First-principles data

Compound; Symmetry; System; Method; Remark; Result; experiment
orthorhombic Be5 Mg1 Ni1 O8; Immm, #71; -; MACE-MPA-0+D3(BJ) (machine-learned potential); doubtful: it relaxed to a cell whose proportions differ from the given one's by over 8%; atomic volume 7.3 Å^3/atom; -
monoclinic Ge4 Ir2 Ni1(001) slab; C2/m, #12; 11.1 Å thick; PBEsol+DMFT; -; "maximum PM-phase persistent d-shell moment 0.047 μ_B; largest instantaneous d-shell magnetic moment 0.992 μ_B; mass enhancement factor 1.037"; -
monoclinic In2 O7 Si2; C2/m, #12; W-on-Si substitution, sublattice concentration 1/6; r2SCAN meta-GGA; doubtful; substitution energy E_sub 5.23 eV; -
Cs3H2F; I4/mmm; (110) surface, 12.2 Å film; HSE06 hybrid DFT; -; specific surface energy 0.09 J/m^2; -
stannite Cu₂HgSnSe₄; I4̄2m, #121; Cd-on-Cu substitution, sublattice concentration 1/8; HSE06 hybrid DFT; doubtful: it includes the strain energy of another functional's geometry; substitution energy E_sub 0.12 eV; -
triclinic Cl3 Mo1 S1; P1̄, #2; P-on-S substitution, sublattice concentration 1/8; DFT-LDA; doubtful: it includes the strain energy of another functional's geometry; substitution energy E_sub 0.59 eV; -
trigonal C2 N3 V2 W3; P3m1, #156; Sb-on-W substitution (site 3 of 3), sublattice concentration 1/12; DFT (PBEsol); -; substitution energy E_sub 5.98 eV; -
tetragonal Ag4 Hf1; I4/mmm, #139; -; HSE06 hybrid DFT; -; mean density of states in a window of roughly ±0.4 eV centred on EF 0.474 states/eV per atom; -
Zr4TiZn; Cmmm; (100) surface, 10.8 Å film; r2SCAN+SOC; -; work function 3.73 eV; -
hexagonal Al9 Ba1 Fe2; P6/mmm, #191; neutral Fe-site vacancy, 24-atom simulation cell; r2SCAN meta-GGA; -; "mean outward relaxation of the nearest neighbours around the defect 0.007 Å; greatest distance moved by any host atom 0.089 Å"; -
Cd6S5Se; R3; neutral S vacancy (site 3 of 3), 24-atom cell, from the pure elements; HSE06 hybrid DFT; -; ΔEf 3.17 eV; -
tetragonal Ge1 Pd5 Sn1; P4/mmm, #123; neutral Pd-site vacancy (11-fold site), 28-atom simulation cell; DFT (PBEsol); -; mean density of states in a window of roughly ±0.4 eV centred on EF 0.243 states/eV per atom; -
hexagonal Ga2 Pt3 Sr1; P6/mmm, #191; -; SevenNet-0 (machine-learned potential); -; "G_VRH 32.59 GPa; isotropic Young's modulus in the Voigt–Reuss–Hill (VRH) scheme 90.33 GPa; C11 159.7 GPa; C12 101.6 GPa; C13 118.3 GPa; C33 213.7 GPa"; -
MnFeSi2; Fm-3m; -; PBEsol+DMFT; -; "maximum PM-phase persistent d-shell moment 0.255 μ_B; largest instantaneous d-shell magnetic moment 1.751 μ_B"; -
monoclinic Au8 Ba6 Pd8 Pt1 Ru1; P2, #3; -; DFT (PBEsol); -; formation energy from the elements -0.48 eV per atom; -
rhombohedral Mo1 Se4 W1; R3m, #160; neutral Se antisite on the Mo site, 24-atom simulation cell; HSE06 hybrid DFT; doubtful; "total magnetization of the cell 0.500 μ_B; highest spin moment of any atom 0.321 μ_B"; -
Na3Ba3SbBi2; P31m; Rb substituting for Ba, 1 in 9; r2SCAN+rVV10; -; substitution energy E_sub 1.89 eV; -
MgAu2Sn; P4/mmm; In substituting for Au, 1 in 16; DFT (PBEsol); -; mean density of states in a window of roughly ±0.4 eV centred on EF 0.350 states/eV per atom; -
cubic Al1 Fe1 Mn1 V1; F4̄3m, #216; -; r2SCAN meta-GGA; doubtful; magnetization M 0.25 μ_B/atom; saturation moment per atom = 0.21 μB (quaternary Heusler with Fe/Mn disorder, 3 K, isothermal magnetization)
Cs4O5At; I4; neutral O interstitial, 30-atom cell, from the pure elements; DFT (PBEsol); -; ΔEf 1.72 eV; -
triclinic Ge1 Si3 Sn6; P1, #1; neutral Si antisite on the Sn site (site 4 of 6), supercell size: 30 atoms, reference: pure elements; OFR2; doubtful: it includes the strain energy of another functional's geometry; ΔEf 0.02 eV; -
Ag1 Mn1 Sn1 Te3; -; (001) thin film, ca. 9 Å thick, in the ordered crystal's own setting, outermost Te sites occupied by S; PBEsol+DMFT; -; "maximum PM-phase persistent d-shell moment 4.366 μ_B; largest instantaneous d-shell magnetic moment 4.444 μ_B"; -
TaSn3S6Se2; -; neutral Sn vacancy (next to 6 S) in a sheet, 36-atom cell, from the pure elements; HSE06 hybrid DFT; doubtful: it includes the strain energy of another functional's geometry; ΔEf 3.20 eV; -
trigonal C1 Ge3 Si2; P3m1, #156; neutral C antisite on the Ge site (next to 3 Ge and 1 Si), supercell size: 24 atoms, reference: pure elements; HSE06 hybrid DFT; doubtful: it includes the strain energy of another functional's geometry; ΔEf 0.89 eV; -
MgCd3Hg2Te6; P1; Sb substituting for Te (site 1 of 6), 1 in 12; r2SCAN meta-GGA; -; "unit-cell parameter a 4.609 Å; lattice parameter b 8.052 Å; lattice constant c 12.21 Å; mean distance between the dopant and its 4 nearest neighbours 2.769 Å; relative change in volume per atom -0.294 %"; -
HfSnS3Te; P3m1; Sb substituting for S (site 2 of 3), 1 in 12; rVV10; doubtful; mean density of states in a window of roughly ±0.4 eV centred on EF 0.388 states/eV per atom; -
monoclinic Pt4 S1 Se3 Te4; Pm, #6; neutral Se-site vacancy (site 2 of 3), supercell size: 24 atoms, reference: pure elements; rev-vdW-DF2; -; ΔEf 1.59 eV; -
CsSrBr3; R3c; (11-20) surface, 16.7 Å film; DFT (PBEsol); -; IP 6.58 eV; -
tetragonal Pt1 Ta1(110) slab; P4/nmm, #129; 9.4 Å thick; DFT (PBEsol); -; mean density of states in a window of roughly ±0.2 eV centred on EF 0.783 states/eV per atom; -
cubic Mg1 S8 V4(001) slab; F4̄3m, #216; 9.7 Å thick; HSE06 hybrid DFT; -; magnetization M 0.46 μ_B/atom; -
tetragonal In1 Sb1; P4₂/mnm, #136; -; DFT (PBEsol); -; atomic volume 36.7 Å^3/atom; In1 Sb1 (F-43m): volume = 33.85 Å³/atom (diffraction)
cubic Al1 Rh1 Ru1 Si1; F4̄3m, #216; neutral Al-site vacancy, supercell size: 32 atoms, reference: pure elements; DFT (PBEsol); doubtful; ΔEf 0.99 eV; -